KRb3Cl4F4 (Amm2, no. 38) by M08-HX -> calculated Eg 7.8 eV
rock-salt VC (Fm-3m), +1.12% shear strain between [110] and [001] by r²SCAN -> calculated Eg 0.0 eV [experiment: unstrained VC (NaCl type, Fm-3m): band gap 0 eV (a metal, no gap)]
Ba2Cd2In (Immm) by HSEsol -> calculated Eg 0.0 eV
C3IN (P21/m, no. 11), under an applied pressure of 1.5 GPa by HSE06+D3 -> calculated Eg 4.0 eV
SnMoTe4 (Pmmn, no. 59) by LDA -> calculated Eg 0.0 eV
ordered Mg0.5Zn0.5Se (R3m, no. 160), under an applied pressure of 1.5 GPa by PBEsol -> calculated Eg 1.7 eV
TaNb2Co6Cu3 (Immm) by HSE06 -> calculated Eg 0.0 eV
zincblende zinc(II) selenide, [110], [001] shear strain component = +1.12% by HSE06 -> calculated Eg 2.4 eV [experiment: unstrained ZnSe (F-43m): band gap 2.67 eV (300 K, direct)]
Mg3AlGaSe6 (R3m), +3% uniaxial strain along [1-100], other dimensions held by LDA -> calculated Eg 0.0 eV
SrWS4 (I41/a, no. 88), lattice parameters set to CaWS4 values by HSE06 -> calculated Eg 1.9 eV
SrPtGe3 (Fmm2, no. 42) by HSEsol -> calculated Eg 0.0 eV [experiment: SrPtGe3 (BaNiSn3 type, I4mm): band gap 0 eV (a metal, no gap)]
Cs2AgGaF6 (Fm-3m, no. 225) by r²SCAN+D3(BJ)-ATM -> calculated Eg 3.4 eV
RbBrF2 (R-3m, no. 166), biaxially strained by -2.25% in the (0001) plane by r²SCAN -> calculated Eg 3.3 eV
HfSSe (P63mc) by DD-RSH-CAM -> calculated Eg 1.6 eV
CaLaRu2Sn2 (P4mm, no. 99), biaxially strained by +1.5% in the (001) plane by HSE12s -> calculated Eg 0.0 eV
TaAl2 (Cmcm, no. 63) by HSEsol -> calculated Eg 0.0 eV
monoclinic arsenic(III) selenide (P21/c, no. 14), uniaxial [001] strain of -2% by LDA (remark: doubtful: the k-points may have missed a band edge, or a crossing of bands) -> calculated Eg 1.2 eV [experiment: unstrained As2Se3 (P21/c): band gap 1.85 eV]
ZrNbAs (I4/mmm, no. 139) by optB88-vdW -> calculated Eg 0.0 eV
vacancy-ordered double perovskite Cs2HfBr6 (Fm-3m) by GW (G0W0@r²SCAN) -> calculated Eg 5.8 eV
TiPt2S3Se3 (Cm, no. 8), lattice parameters set to HfPt2S3Se3 values by HSE06+D3(BJ) -> calculated Eg 1.0 eV
Ba2IrH5 (I4mm, no. 107) by vdW-DF-C09 -> calculated Eg 0.4 eV
ordered Sc0.5Al0.5N (P3m1, no. 156), under an applied pressure of 2.5 GPa by evGW0@r²SCAN -> calculated Eg 4.6 eV
CuNi2Si (P4/mmm, no. 123) by HSE06 -> calculated Eg 0.0 eV
CdI2-type SiS2 (P-3m1) by DSH -> calculated Eg 2.7 eV
Hf3V3C2N4 (P3m1, no. 156) by HSE06 -> calculated Eg 0.0 eV
B4P2BiSb (P-4m2, no. 115) by HSE06 -> calculated Eg 0.8 eV
Zr2TaSiC4 (P3m1, no. 156), biaxially strained by +1.5% in the (11-20) plane by v2-sregTM -> calculated Eg 0.0 eV
gallium(II) sulfide (R-3m, no. 166), [11-20], [0001] shear strain component = +2.25% by HSE06+D3 -> calculated Eg 2.6 eV [experiment: GaS (3-layer polytype, R-3m): band gap 2.55 eV (film, room-temperature photoluminescence)]
MgLaIrGe2 (I-4m2, no. 119) by HSE03 -> calculated Eg 0.0 eV
VNiC (P-62m, no. 189), lattice parameters set to TiNiC values by r²SCAN -> calculated Eg 0.0 eV
pyrite-type SiN2, uniaxial [111] strain of -1% by M05 -> calculated Eg 7.3 eV
BaMgPF (P4/nmm, no. 129) by HSE06 -> calculated Eg 2.5 eV